Calculated properties

| compound | space group | method | result | experiment |
|---|---|---|---|---|
| MgNbMn4 intermetallic | F-43m | r²SCAN | calculated Eg 0.00 eV | - |
| AgGaS2 | Pna21 | r²SCAN shifted to the HSE06 gap | long-wavelength refractive index 2.41; high-frequency dielectric constant 5.83; n at 589 nm 2.57; static electronic birefringence 0.039; Δn at 589 nm 0.038; absorption threshold for vertical transitions at α = 1 μm⁻¹ 2.49 eV | AgGaS2 (I-42d): electronic permittivity 5.7 (optical reflectivity), size of the birefringence 0.054 (ne < no); AgGaS2 (chalcopyrite, I-42d): refractive index 2.4 |
| HfTi3Ga4 | Pmma | r²SCAN | density of states at the Fermi energy 0.57 per eV per atom | - |
| NiPd2Pt intermetallic | P4/mmm | r²SCAN | enthalpy of formation -0.03 eV atom⁻¹ | - |
| rubidium cadmium palladium fluoride (Rb3Cd2PdF9) | P-3m1 | r²SCAN shifted to the HSE06 gap | n⊥c (λ = 589 nm) 1.57; index of refraction along c at a wavelength of 589 nm 1.56 | - |
| strontium copper oxide (Sr16Cu8O23) | P-1 | r²SCAN | me* (DOS) 9.5 mₑ; conduction-band effective DOS at room temperature 7.4e+20 cm^-3; energy distance to the next-lowest conduction band with the same spin orientation 0.11 eV; mh* 10 mₑ; effective hole mass for density of states calculations 14 mₑ; effective density of states in the valence band at room temperature 1.3e+21 cm^-3 | - |
| lithium strontium bismuth sulfide (LiSrBiS3) | P21/m | r²SCAN with spin–orbit coupling | energy separation of the spin-split valence bands 0.00 meV; VB spin-splitting coefficient α 0.00 eV Å; spin splitting of the conduction band 0.00 meV; conduction-band spin-splitting coefficient α 0.00 eV Å | - |
| HfTi3Rh2 intermetallic | P4mm | r²SCAN | mean Bader basin volume V_Bader of Hf 17.4 Å^3; mean Bader basin volume V_Bader of Ti 11.9 Å^3; mean Bader basin volume V_Bader of Rh 21.3 Å^3 | - |
| potassium strontium chromium oxide (K2SrCr2O8) | R-3m | r²SCAN | C11 67.0 GPa; C12 35.6 GPa; C13 29.5 GPa; C33 91.9 GPa; C44 22.0 GPa; C14 0.1 GPa | - |
| CaSn5 | P6/mmm | r²SCAN | Im ε_inter at ħω = 3 eV 9.3; Im ε_inter at ħω = 5 eV 3.5 | - |
| MgTiPd2Bi2 intermetallic | I-42d | r²SCAN | V/N 21.6 Å^3/atom | - |
| Np2PuS6 | Immm | r²SCAN shifted to the HSE06 gap | long-wavelength refractive index 3.03; high-frequency dielectric constant 9.17; n at 589 nm 3.54; static electronic birefringence 0.023; Δn at 589 nm 0.308; absorption threshold for vertical transitions at α = 1 μm⁻¹ 1.41 eV | - |
| dysprosium lead carbide (Dy3PbC) | Pm-3m | r²SCAN | V/N 23.4 Å^3/atom | - |
| rubidium uranium neptunium selenide (Rb3UNp2Se6) | C2/m | r²SCAN+rVV10 shifted to the HSE06 gap | calculated absorption onset relative to the band gap 0.17 eV; absorption threshold for vertical transitions at α = 10 μm⁻¹ 1.44 eV; 589 nm absorption coefficient due to k-conserving transitions 11 per μm; η_max of an ideal 0.5 μm thick solar cell (direct transitions only) 25.1 % | - |
| C9H12Cu2N8O3 | P-1 | HSE06 | calculated Eg 3.94 eV | - |
| C11H14N2O7S | P21 | r²SCAN+rVV10 | closest H–O contact distance 0.97 Å; closest H–N contact distance 1.04 Å; closest C–H contact distance 1.08 Å; closest C–O contact distance 1.23 Å; closest C–N contact distance 1.36 Å; closest O–S contact distance 1.44 Å | - |
| titanium niobium aluminum carbide (Ti3NbAl2C2) | P3m1 | r²SCAN | V/N 14.0 Å^3/atom | - |
| Y2Ni2Pt5Zn | P4/mbm | r²SCAN | unsigned on-site spin magnetic moment (Ni, w/ SOC) 0.29 Bohr magnetons; total spin magnetization with SOC 0.72 μB per formula unit | - |
| KHg(SO4)2 | P-3 | r²SCAN | total spin magnetization with SOC 0.99 μB per formula unit | - |
| TaS2Br2 | P-1 | r²SCAN+rVV10 | shortest S–S distance 2.03 Å; closest Ta–S contact distance 2.47 Å; closest Ta–Br contact distance 2.72 Å | - |
| CmCd3P3 | P63/mmc | r²SCAN | closest Cd–P contact distance 2.46 Å; minimum Cm–P interatomic distance 2.93 Å | - |
| Ag5TeO4 | C2/m | r²SCAN | mean net atomic charge of Ag from Bader analysis 0.28 e; mean net atomic charge of Te from Bader analysis 3.27 e; mean net atomic charge of O from Bader analysis -1.17 e | - |
| Sc2SiAs | Cmcm | r²SCAN | lightness in the CIE L*a*b* color space 72; a* (CIELAB colour) -2; CIE 1976 b* coordinate 1; CIELAB chroma 3 | - |
| Hf4In5Ga2 intermetallic | P2/m | r²SCAN | ħω_p (intraband, unscreened) 2.65 eV; lowest unscreened intraband plasma energy over electric-field directions 1.74 eV; lowest plasmon excitation energy 14.41 eV; solar absorptivity of the opaque material 43 %; T_vis of a 10 nm film 18 %; energy width ΔE of the hyperbolic window 0.00 eV | - |
| Sc6SiSe2S3 | C2/m | r²SCAN | ρλ product along the least favorable axis 20.8 ×10⁻¹⁶ Ω m² | - |
| double perovskite Sr2DyNbO6 | - | r²SCAN | effective electron mass in the b direction 0.89 mₑ; effective mass of electrons along the crystallographic a axis 1.0 mₑ; electron effective mass perpendicular to the ab plane 1.2 mₑ | - |
| Ho(CH3ON)2(HCO2)3 | C2 | r²SCAN | modulus of elasticity in shear 16.2 GPa; Young's modulus 42.9 GPa; Poisson ratio (ν) 0.32; volumetric mass density 2.66 g/cm³; bulk modulus B 38.3 GPa; universal anisotropy index A^U 0.68 | - |
| Ca8PtAg2 intermetallic | Cm | r²SCAN | silver electric field gradient (Vzz) -6.32 ×10²¹ V/m²; asymmetry parameter η of the Ag EFG tensor 0.94 | - |
| palladium gold fluoride (PdAuF4) | C2/c | HSE06 | calculated Eg 0.00 eV | - |
| NaNb4(PO4)6 | R-3 | r²SCAN | calculated minimum vertical gap between the valence and conduction bands 0.19 eV | - |
| Ba3InAlSn2 intermetallic | Imm2 | r²SCAN | ρλ product along the least favorable axis 435 ×10⁻¹⁶ Ω m² | - |
| actinium gallium chloride (Ac4GaCl5) | Immm | r²SCAN+rVV10 | closest Ga–Ac contact distance 3.02 Å; closest Ac–Cl contact distance 3.06 Å | - |